{"formula": "orthorhombic PbZn2O3", "sg": "Immm", "case": "pressure: 5 GPa", "xc": "r²SCAN", "average volume per atom [Å3/atom]": 12}
{"formula": "orthorhombic KCO2H", "sg": "Cmcm", "xc": "PBEsol", "average volume per atom [Å3/atom]": 14}
{"formula": "NbCo3", "sg": "I4/mmm", "xc": "PBEsol", "average volume per atom [Å3/atom]": 12}
{"formula": "Cu2Cr2O7", "sg": "C2/m", "xc": "PBEsol", "average volume per atom [Å3/atom]": 12}
{"formula": "monoclinic LiCrS2", "sg": "C2/m", "case": "pressure: 3 GPa", "xc": "PET-OMat-S (machine-learned potential)", "average volume per atom [Å3/atom]": 15, "observed": "LiCrS2 (P-3m1) at ambient pressure: volume = 15.57 Å³/atom (diffraction)"}
{"formula": "CrPt3", "sg": "P63/mmc", "case": "spins parallel", "xc": "PBEsol", "average volume per atom [Å3/atom]": 14, "observed": "CrPt3 (Pm-3m): volume = 14.52 Å³/atom (diffraction)"}
{"formula": "monoclinic C5FeO5", "sg": "C2/c", "case": "under biaxial strain of -1% in the (001) plane", "xc": "rVV10", "average volume per atom [Å3/atom]": 15, "observed": "unstrained C5FeO5 (C2/c): volume = 16.01 Å³/atom (diffraction)"}
{"formula": "orthorhombic BeSiN2", "sg": "Pna21", "case": "+1.5% biaxial strain in the (001) plane", "xc": "PET-OMAD-S (machine-learned potential)", "average volume per atom [Å3/atom]": 9, "observed": "unstrained BeSiN2 (Pna21): volume = 8.36 Å³/atom (diffraction)"}